First-principles data

Mg₂InAsN₄ (space group #31) by PET-OMat-S (machine-learned potential) → mean atomic volume 13.2 Å³ per atom
CaRuCuSi2 (space group I-4m2) by DFT-PBEsol → mean atomic volume 16.0 Å³ per atom
NiCu₃ (space group #166) by PET-OMat-S (machine-learned potential) → mean atomic volume 11.5 Å³ per atom
Ta₃V₃FeIr (space group #146) by r2SCAN+rVV10 → mean atomic volume 14.7 Å³ per atom
LiAgCuPS₄ (space group #39) by PET-OMat-S+D3(BJ) (machine-learned potential) → mean atomic volume 18.8 Å³ per atom
In₄BNP₄ (space group #8) by DFT-PBEsol → mean atomic volume 20.0 Å³ per atom
Cs₃Rb₂AuBi₂ (space group #166) by PET-OMAD-S (machine-learned potential) → mean atomic volume 43.2 Å³ per atom
CrMoB (space group #125) by PET-OMat-S (machine-learned potential) → mean atomic volume 10.9 Å³ per atom
γ-ZrH by DFT (LDA) → mean atomic volume 12.4 Å³ per atom [measured: volume 13.01 Å³/atom (diffraction)]
Ba2CN2I2 (space group C2/m) by hybrid DFT (HSE06) → mean atomic volume 30.5 Å³ per atom
AuAsTe (space group #12) by DFT-PBEsol → mean atomic volume 24.4 Å³ per atom
Cr2CoGe (space group F-43m) by MACE-MPA-0 (machine-learned potential) → mean atomic volume 11.8 Å³ per atom
Y6CuSe3S2 (space group C2/m) by DFT (r2SCAN) → mean atomic volume 23.0 Å³ per atom
Ca₂ZrO₄ (space group #55) by DFT (r2SCAN) → mean atomic volume 13.2 Å³ per atom
Zn₂ZrF₈ (space group #12) by PET-MAD-S 1.6 (machine-learned potential) → mean atomic volume 12.7 Å³ per atom
monoclinic ZrO2 (space group P21/c) by DFT (r2SCAN) → mean atomic volume 11.8 Å³ per atom [measured: volume 11.73 Å³/atom (298 K, diffraction)]
W₆Si₃CN₂ (space group #3) by DFT-PBEsol → mean atomic volume 12.8 Å³ per atom
ordered Ta₀.₅Nb₀.₅C (space group #160) by DFT (r2SCAN) → mean atomic volume 11.4 Å³ per atom
ordered Zr₀.₂₅Ti₀.₇₅AuIn₂ (space group #139) by SevenNet-0 (machine-learned potential) → mean atomic volume 20.3 Å³ per atom
Cu4Al2InBS8 (space group C2) by DFT-PBEsol → mean atomic volume 17.5 Å³ per atom
LiAuBr₂ (space group #166) by PBEsol+D3 (remark: doubtful: it relaxed to a cell whose proportions differ from the given one's by over 8%) → mean atomic volume 22.9 Å³ per atom
Ca3Ag3AsP2 (space group P-6) by DFT (r2SCAN) → mean atomic volume 20.4 Å³ per atom
Sn3Si5C4Ge4 (space group Cm) by DFT (r2SCAN) → mean atomic volume 17.3 Å³ per atom
RbKAuBr₄ (space group #47) by PET-OMAD-S (machine-learned potential) → mean atomic volume 34.5 Å³ per atom
Zr₂Ni₂GaSb (space group #122) by DFT (r2SCAN) → mean atomic volume 18.0 Å³ per atom
Mo₃PtSe₂S₂Te₄ (space group #8) by DFT (r2SCAN) → mean atomic volume 23.3 Å³ per atom
ordered Hf₀.₅Ti₂.₅Si₂ (space group #83) by SOGGA → mean atomic volume 15.2 Å³ per atom
ordered Hg₀.₆Zn₀.₄Te (space group #5) by r2SCAN+D3(BJ) → mean atomic volume 31.9 Å³ per atom
KNaPH (space group #156) by DFT (r2SCAN) → mean atomic volume 23.1 Å³ per atom
PtAuMgAg (space group #10) by DFT (r2SCAN) → mean atomic volume 16.7 Å³ per atom
Ca2NH (space group Fd-3m) by PET-OMAD-S (machine-learned potential) → mean atomic volume 15.5 Å³ per atom [measured: volume 16.28 Å³/atom (293 K, diffraction)]
YbPd₄Pt (space group #65) by DFT (r2SCAN) → mean atomic volume 17.7 Å³ per atom